formula	space group	case	theory	result	experimental value
BiCaI	Fmmm	P = 6 GPa	PBE	cell length a 6.603 Å; b 9.460 Å; unit-cell parameter c 11.34 Å; calculated density 7.051 g/cm^3; average distance from each atom to its closest neighbor 3.069 Å; shortest Bi–X distance (X in the first shell) 3.088 Å	-
ordered Hf0.5Zr0.5SiO4	I-4m2	(110) biaxial strain, ε = +2%	PBEsol	cell length a 6.579 Å; unit-cell parameter c 6.093 Å; calculated density 5.720 g/cm^3; average distance from each atom to its closest neighbor 1.721 Å; shortest O–X distance (X in the first shell) 1.641 Å; distance from oxygen to the furthest atom in its first coordination sphere 1.643 Å	-
Fe6ZrGe6	P6/mmm	(11-20) biaxial strain, ε = +2.4%	r2SCAN	cell length a 5.143 Å; unit-cell parameter c 8.356 Å; calculated density 7.612 g/cm^3; average distance from each atom to its closest neighbor 2.573 Å; shortest Ge–X distance (X in the first shell) 2.545 Å; distance from germanium to the furthest atom in its first coordination sphere 2.860 Å	unstrained Fe6ZrGe6 (P6/mmm): a = 5.053, c = 8.028 Å (300 K, powder neutron diffraction)
ordered Sn0.5Ge0.5	R3m	-	PBEsol	cell length a 4.317 Å; unit-cell parameter c 53.33 Å; calculated density 5.536 g/cm^3; average distance from each atom to its closest neighbor 2.596 Å; shortest Ge–X distance (X in the first shell) 2.463 Å; distance from germanium to the furthest atom in its first coordination sphere 2.659 Å	-
AuMn3La2Si4	P-4m2	-	LDA	cell length a 4.053 Å; unit-cell parameter c 10.17 Å; calculated density 7.471 g/cm^3; average distance from each atom to its closest neighbor 2.538 Å; shortest Si–X distance (X in the first shell) 2.330 Å; distance from silicon to the furthest atom in its first coordination sphere 2.563 Å	-
cubic potassium metaniobate	-	-	PBEsol	cell length a 3.986 Å; calculated density 4.719 g/cm^3; average distance from each atom to its closest neighbor 2.158 Å	a = 4.007 Å (cubic perovskite), density = 4.634 g/cm³ (cubic perovskite, calculated from crystal structure)
Ni2GaBi	Pmc21	-1.2% uniaxial strain along [001]	PBEsol	cell length a 3.717 Å; b 6.037 Å; unit-cell parameter c 5.645 Å; calculated density 10.38 g/cm^3; average distance from each atom to its closest neighbor 2.447 Å; shortest Bi–X distance (X in the first shell) 2.612 Å	-
LiGeVO4	Cmcm	-	PBE+U	cell length a 5.629 Å; b 8.570 Å; unit-cell parameter c 6.248 Å	-
Ni2PtSc2Si2	Pbam	-	PBE	cell length a 5.940 Å; b 8.581 Å; unit-cell parameter c 4.066 Å	-
B-niobia	C2/c	-1.5% uniaxial strain parallel to [100]	PBEsol	cell length a 12.60 Å; b 4.912 Å; unit-cell parameter c 5.571 Å; calculated density 5.285 g/cm^3; average distance from each atom to its closest neighbor 1.859 Å; shortest O–X distance (X in the first shell) 1.803 Å	Nb2O5 (C2/c): a = 12.73 Å (crystal structure determination, on the paper's own axes); unstrained Nb2O5 (B, C2/c): density = 5.29 g/cm³ (X-ray)
ordered Sn0.25Si0.75C	P-43m	-1.6% uniaxial strain parallel to [111]	LDA	cell length a 4.475 Å; calculated density 4.653 g/cm^3; average distance from each atom to its closest neighbor 1.908 Å; shortest Sn–X distance (X in the first shell) 2.074 Å; distance from tin to the furthest atom in its first coordination sphere 2.085 Å; mean transverse normal strain 0.229 %	-
cubic perovskite MoBaO3	Pm-3m	P = 6 GPa	PBEsol	cell length a 3.973 Å; calculated density 7.446 g/cm^3; average distance from each atom to its closest neighbor 2.151 Å; shortest Ba–X distance (X in the first shell) 2.810 Å; distance from barium to the furthest atom in its first coordination sphere 2.810 Å; volume strain ε_V -2.812 %	MoBaO3 (cubic perovskite, Pm-3m) at ambient pressure: density = 7.08 g/cm³ (theoretical density); MoBaO3 (perovskite type, Pm-3m) at ambient pressure: a = 4.04 Å
Au2Sc	I4/mmm	-	PBEsol	cell length a 3.508 Å; unit-cell parameter c 8.691 Å; calculated density 13.63 g/cm^3; average distance from each atom to its closest neighbor 2.850 Å	a = 3.508, c = 8.725 Å (MoSi2 type)
LiHTa2O6	R3	P = 1.5 GPa	PBEsol	cell length a 4.839 Å; unit-cell parameter c 14.05 Å; calculated density 8.142 g/cm^3; average distance from each atom to its closest neighbor 1.749 Å; average first-shell bond length around the Ta site 1.958 Å	-
ordered RbCaAs0.5Sb0.5	P4mm	(001) biaxial strain, ε = +1.5%	PBEsol	cell length a 5.292 Å; unit-cell parameter c 8.050 Å; calculated density 3.299 g/cm^3; average distance from each atom to its closest neighbor 3.200 Å; shortest Ca–X distance (X in the first shell) 2.972 Å; distance from calcium to the furthest atom in its first coordination sphere 3.125 Å	-
AgMo	Cmmm	+3% uniaxial strain parallel to [100]	PBEsol	cell length a 3.453 Å; b 3.991 Å; unit-cell parameter c 4.579 Å; calculated density 10.73 g/cm^3; average distance from each atom to its closest neighbor 2.639 Å; shortest Ag–X distance (X in the first shell) 2.639 Å	-